PtPdSi (Amm2, #38) was studied in PET-MAD-S 1.6 (machine-learned potential), where its volume equals 14.4 Å³ per atom.

Within revPBE, ZnCu₂ (I4/mmm, #139) (+1% biaxial strain parallel to (001)) is found to have a volume of 13.1 Å³ per atom.

Within GGA-PBEsol, Al2B2N3Sb (Cm) is found to have a volume of 13.6 Å³ per atom.

Within GGA-PBE, CoSbO₄ (I-4m2, #119) (-0.8% biaxial strain parallel to (100)) is found to have a volume of 11.8 Å³ per atom.

Within GGA-PBEsol, Ga4SeS3 (Pm) is found to have a volume of 22.8 Å³ per atom.

Within PET-MAD-S 1.6+D3(BJ) (machine-learned potential), ordered LiIn₀.₇₅Ga₀.₂₅Se₂ (R3m, #160) is found to have a volume of 24.8 Å³ per atom.

thortveitite-type Mg2As2O7 (C2/m) (-1.5% biaxial strain in the (010) plane) was studied in GGA-PBEsol, where its volume equals 11.9 Å³ per atom. Experimentally, unstrained Mg2As2O7 (C2/m) has a volume of 11.77 Å³/atom (diffraction).

La₄N₃F₃ (P2/m, #10) (-1.5% biaxial strain parallel to (001)) was studied in PET-MAD-S 1.6 (machine-learned potential), where its volume equals 17.4 Å³ per atom.

Within PET-OMAD-S (machine-learned potential), BiIn₃O₆ (R3, #146) (uniaxial strain ε = +2% along [11-20]) is found to have a volume of 13.6 Å³ per atom.

Within GGA-PBE, HfTaAlC (P-3m1, #164) (uniaxial strain ε = +1.2% along [0001]) is found to have a volume of 15.6 Å³ per atom.

Within PET-OMat-S (machine-learned potential), Pb₄SnTe₅ (R-3m, #166) is found to have a volume of 35.0 Å³ per atom.

Within RPBE, fcc Ca (Fm-3m) is found to have a volume of 44.4 Å³ per atom. Experimentally, it has a volume of 43.63 Å³/atom (299 K, diffraction).

WNbS₄ (P-3m1, #164) was studied in PBE+D3(BJ), where its volume equals 18.0 Å³ per atom.

Within rev-vdW-DF2, ordered SnS₁.₅Se₀.₅ (P3m1, #156) (+0.75% biaxial strain parallel to (0001)) is found to have a volume of 24.0 Å³ per atom.

Within MACE-MPA-0 (machine-learned potential), AgBi3 (Pm-3m) is found to have a volume of 28.9 Å³ per atom.

AgIn₂ (Fm-3m, #225) was studied in LDA, where its volume equals 22.5 Å³ per atom. Experimentally, AgIn2 (I4/mcm) has a volume of 22.17 Å³/atom (diffraction).